Computed values

We ran r2SCAN on Hf2P (space group I4/mcm) and found that its bulk modulus B is 154 GPa.
When CaNi₃ (space group R3̄m) is calculated with r2SCAN, the modulus of rigidity (G) is 54 GPa and the Young's modulus is 140 GPa.
When Rh₂FeGa (space group I4/mmm) is calculated with r2SCAN, the crystal density is 10.25 g/cm³, the E_compound − E_competing phases is -30 meV per atom, the cohesive energy per atom is 5.15 eV/atom and the density of states at the Fermi level is 0.49 per eV per atom.
When Co₂VSe₃ (space group P6₃/mmc) is calculated with r2SCAN, the modulus of rigidity (G) is 38 GPa and the Young's modulus is 100 GPa.
We ran r2SCAN on Fe₅Co₄Ge (space group C2/m) and found that its first-step sulfur uptake by weight of starting material is 10.9 %.
We ran PBEsol+DMFT at 600 K with J = 0.2 eV, paramagnetic on chromium orthovanadate-III (j: 0.2, double counting: following, bands: pbesol, kelvin: 600) and found that its gap in the paramagnetic DMFT spectral function is 1.33 eV, its largest persistent on-site moment along one axis in the paramagnetic DMFT solution is 2.71 μB and its largest instantaneous local magnetic moment along one axis from DMFT is 2.88 μB. Experiment gives CrVO4 (Cmcm) an optical gap of 2.62 eV (from a Tauc plot for direct transitions, at room temperature, by optical absorption, on a pressed polycrystalline pellet).
When the (112̄0) face of Ag₃Au₃In (space group P6₃/m) is calculated with r2SCAN, the work function φ is 4.55 eV.
We ran r2SCAN on the (010) surface of ScAl3N4 (space group Amm2) and found that its γ_surf is 2.15 J m⁻².
When the (101̄1) face of Zr₅Al₃N (space group P6₃/mcm) is calculated with r2SCAN, the γ_surf is 1.90 J m⁻².
When Al2PN (space group R-3m) is calculated with r2SCAN, the formation energy from the elements is -0.80 eV/atom.
When Mn₃Co₂₀B₆ (space group Fm3̄m) is calculated with r2SCAN, the formation energy from the elements is -0.13 eV/atom.
When Ga₄SnSb₂Te (space group I4̄2m) is calculated with AMSET (on r²SCAN's bands), the electron mobility μn in the solar cell is 50054.7 cm²/(V s) and the hole mobility in the cell is 448.2 cm²/(V s).
We ran r²SCAN+rVV10 on In₃SbTe₂ (IST) (space group Immm) and found that its modulus of rigidity (G) is 27 GPa and its Young's modulus is 69 GPa.
We ran r2SCAN on SrAg₁₀Al₂ (space group Immm) and found that its bulk modulus B is 86 GPa.
We ran r2SCAN on the (001) face of tetragonal barium peroxide and found that its E_vac − E_VBM is 4.59 eV.
We ran r²SCAN+rVV10 on KCu2NbS4 (space group Ama2) and found that its net magnetic moment μ is 0.00 Bohr magnetons per atom.
We ran HSE06 on LaCuNb₂O₇ (space group P4/mmm) and found that its theoretical Eg is 1.45 eV.
When zinc-blende cadmium selenide is calculated with HSE06, the theoretical Eg^dir is 1.52 eV and the theoretical electronic band gap Eg with SOC included is 1.39 eV. Experimentally, it has a band gap of 1.7 eV (zincblende, 300 K) and a band gap of 1.7 eV (sphalerite, 300 K, direct).
When CrTiSe₄ (space group P2/m) is calculated with r2SCAN, the crystal density is 5.22 g/cm³, the E_compound − E_competing phases is 30 meV per atom, the cohesive energy per atom is 4.01 eV/atom and the density of states at the Fermi level is 0.39 per eV per atom.
When SbAsSe₃ (space group Pnma) is calculated with r²SCAN+rVV10, the crystal density is 5.46 g/cm³, the E_compound − E_competing phases is 25 meV per atom and the cohesive energy per atom is 2.98 eV/atom.
When ZrTi2 (space group P6/mmm) is calculated with r2SCAN, the formation energy from the elements is 0.03 eV/atom.
We ran r2SCAN on the (0001) face of h-ScRuSi and found that its γ_surf is 2.28 J m⁻².
We ran MS2 on YMgCu4 (space group F-43m) and found that its mean atomic volume is 15.2 A^3/atom.
We ran r²SCAN+U on double perovskite La₂NiIrO₆ and found that its net magnetic moment μ is 0.10 Bohr magnetons per atom.
We ran a photovoltaic cell's simulation (drift-diffusion from r²SCAN and HSE06, with an input set by hand) on Mg2SnGeP4 (space group I-4) (light: 520, lifetime: 1, gap: HSE06, bands: semilocal, shift: -0.21) (remark: with an input set by hand) and found that its optical-to-electrical conversion efficiency under 520 nm laser irradiation is 52.5 %, its open-circuit voltage under 520 nm laser illumination is 1.52 V, its short-circuit responsivity under a 520 nm laser is 411 mA/W and its fill factor under 520 nm laser illumination is 84 %.
We ran PBEsol+DMFT at 600 K on thortveitite-type Mn2P2O7 (space group C2/m) and found that its relative spectral weight of the magnetic ions at the poorer edge of that gap is 0.00 %.
When Zn3O(SO4)2 (space group P21/m) is calculated with HSE06, the theoretical Eg^dir is 5.62 eV.
We ran r2SCAN on the (111̄) face of La₂Rh₂Sn (space group C2/c) and found that its work function φ is 3.21 eV.
We ran r²SCAN+U+rVV10 on K2Cu(SO4)2·6H2O (space group P21/c) and found that its mean atomic volume is 10.1 A^3/atom. Measurements on K2Cu(SO4)2·6H2O (P21/c) find a volume of 10.62 Å³/atom (diffraction).
We ran r2SCAN on the (310) surface of MgCd2S3 (space group Cmc21) and found that its γ_surf is 0.49 J m⁻².
When FePd₅ (space group Cmmm) is calculated with OFR2, the crystal density is 11.38 g/cm³ and the density of states at the Fermi level is 0.83 per eV per atom.
When MnPd₇ (space group Fm3̄m) is calculated with r2SCAN, the site magnetic moment (max.) is 4.27 μB, the magnetisation μ0M is 0.63 T, the Fermi-level spin polarization magnitude is 56 % and the energy by which FM order is favored over the best competing order is 24 meV per magnetic atom.